{"formula": "monoclinic NaHHf2O5", "sg": "No. 8", "xc": "HSEsol", "theoretical lowest direct band-gap energy E_dir [eV]": 4.333}
{"formula": "In4S3Te3", "sg": "C2/m", "case": "+2% biaxial strain in the (100) plane, other dimensions held", "xc": "DFT (LDA)", "density of states within about 0.2 eV of the Fermi energy [states/eV per atom]": 0.174}
{"formula": "tetragonal Cd2HfZrO6", "sg": "No. 87", "xc": "vdW-DF-cx", "remark": "doubtful", "directionally averaged hole effective mass (harmonic mean) [m_e]": 2.573}
{"formula": "tetragonal In3PAs2", "sg": "No. 119", "xc": "PET-OMat-S (machine-learned potential)", "stiffness matrix element C44 [GPa]": 36.25, "ν_VRH": 0.272, "hardness (Vickers, empirical estimate) [GPa]": 4.165, "speed of sound (longitudinal, polycrystalline) [km s⁻¹]": 4.160, "speed of sound (shear waves, polycrystal) [km s⁻¹]": 2.328, "Debye temperature ΘD from the average sound velocity [K]": 252.4}
{"formula": "CoSi2", "sg": "P-3m1", "xc": "DFT-PBE", "ΔEf [eV per atom]": -0.16, "measured": "CoSi2 (Fm-3m): formation enthalpy = -102.93 kJ/mol"}
{"formula": "tetragonal ZrGeTe", "sg": "No. 129", "case": "under uniaxial strain of -1.2% in the [001] direction", "xc": "PET-OMat-S+D3(BJ) (machine-learned potential)", "remark": "without LO-TO splitting", "highest-frequency Γ mode without LO–TO splitting [cm⁻¹]": 247}
{"formula": "tetragonal Sr2FeSn2O7", "sg": "No. 113", "xc": "PBE+U", "net magnetic moment μ [μB per atom]": 0.00}
{"formula": "hexagonal Mg2Cu", "sg": "No. 180", "case": "under uniaxial strain of -2% in the [1-100] direction", "xc": "PET-MAD-S 1.6 (machine-learned potential)", "E_strained − E_unstrained [meV per atom]": 2.000, "uniaxial tensile stress (negative in compression) [GPa]": -1.815}
{"formula": "monoclinic ordered W0.5Mo0.5O3", "sg": "No. 11", "xc": "HSE06@PBE", "theoretical lowest direct band-gap energy E_dir [eV]": 1.805}
{"formula": "trigonal VNbC", "sg": "No. 156", "xc": "DFT-r2SCAN", "atomic volume [A^3/atom]": 12.5}
{"formula": "rhombohedral Sn2BiTaO6", "sg": "No. 148", "xc": "DFT (LDA)", "remark": "doubtful: it includes the strain energy of another functional's geometry", "ΔEf [eV per atom]": -2.00}
{"formula": "MnFe2Co", "sg": "P2/m", "case": "-1% biaxial strain in the (001) plane", "xc": "PET-OMat-S (machine-learned potential)", "E_strained − E_unstrained [meV per atom]": 1.941, "avg. in-plane stress (+ = tension) [GPa]": -2.863}
{"formula": "EuAl2Si2", "sg": "P-3m1", "xc": "DFT-PBE", "atomic volume [A^3/atom]": 21.3, "measured": "volume = 21.98 Å³/atom (293 K, diffraction)"}
{"formula": "orthorhombic Fe3PdPt3Ni5", "sg": "No. 47", "xc": "revPBE", "net magnetic moment μ [μB per atom]": 1.15}
{"formula": "cubic BaSrHfZrO6", "sg": "No. 216", "xc": "MACE-MPA-0 (machine-learned potential)", "atomic volume [A^3/atom]": 14.8}
{"formula": "cubic Sr2HfZrO6", "sg": "No. 225", "xc": "SevenNet-0 (machine-learned potential)", "atomic volume [A^3/atom]": 14.5}
{"formula": "rhombohedral Mo3C2P", "sg": "No. 155", "case": "(0001)-plane biaxial strain: +1%", "xc": "revPBE", "theoretical bandgap energy [eV]": 0.00}
{"formula": "trigonal ordered Ta0.5Nb0.5C", "sg": "No. 156", "case": "lattice parameters set to TaNbN2 values", "xc": "rev-vdW-DF2", "density of states within about 0.2 eV of the Fermi energy [states/eV per atom]": 0.683}
{"formula": "monoclinic CuSn3", "sg": "No. 12", "xc": "DFT-PBEsol", "minimum first-shell coordination distance d_min of Cu [Å]": 2.678, "longest Cu bond length in the first coordination shell [Å]": 2.687}
{"formula": "Bi2S3", "case": "sheet, -2% biaxial strain in its plane", "xc": "DFT-r2SCAN", "electron band mass [m_e]": 0.17}
{"formula": "trigonal LaY2GaO6", "sg": "No. 156", "xc": "DFT-PBEsol", "electron band mass [m_e]": 0.64}
{"formula": "monoclinic InGa2Al2As5", "sg": "No. 8", "case": "ε_biax = +2% in the (001) plane, all other strains zero", "xc": "r²SCAN+D3(BJ)", "theoretical bandgap energy [eV]": 1.01}
{"formula": "cubic Li2AuGa", "sg": "No. 216", "case": "at 10 GPa", "xc": "DFT-PBEsol", "atomic volume [A^3/atom]": 13.2, "measured": "Li2AuGa (F-43m) at ambient pressure: volume = 14.81 Å³/atom (diffraction)"}
{"formula": "Sr2RuO2S2", "sg": "I4/mmm", "xc": "DFT-PBEsol", "density of states within about 0.2 eV of the Fermi energy [states/eV per atom]": 0.525, "spin polarisation near the Fermi level [%]": -28.38}